Compound	Space group	Case	measured	Method	Result
monoclinic Nb6C5(110) surface	C2/m	slab thickness = 4.5 Å	-	GGA-PBE	surface formation energy 2.76 J m-2
zinc-blende GaN	F-43m	-	GaN (hexagonal): bulk modulus = 210 GPa (derived from measured elastic constants, Brillouin scattering)	PBEsol+D3(BJ)	incompressibility 207 GPa
MgHgZn3S5	Cm	neutral Hg_Zn (site 3 of 3), 30-atom supercell, elemental reference states	-	GGA-PBEsol	formation energy E_f 1.28 eV
Ga2AlPAs2(100) surface	I-4m2	slab thickness = 4.0 Å	-	PW91	electron affinity (EA) 3.78 eV
HfZrN2	P-1	P_N (next to 4 Hf and 2 Zr), on 1 of 16 sublattice sites	-	PET-OMat-S (machine-learned potential)	ΔE_sub 3.08 eV
TiO2(001) surface	Pnma	slab thickness = 9.0 Å	TiO2 (P42/mnm): ionisation energy = 7.36 eV (single crystal, (001) face, photoelectron spectroscopy)	GGA-PBE	ionisation energy 6.63 eV
NbSe2	P63/mmc	freestanding sheet, 3-layer	-	PBE+D3(BJ)	cleaving energy 0.71 J m-2
MgCd4Se5	Cm	-	-	HSE06@PBE	calculated largest E_g near the Fermi energy 1.504 eV; calculated HOMO-LUMO energy gap ΔE_HL 1.504 eV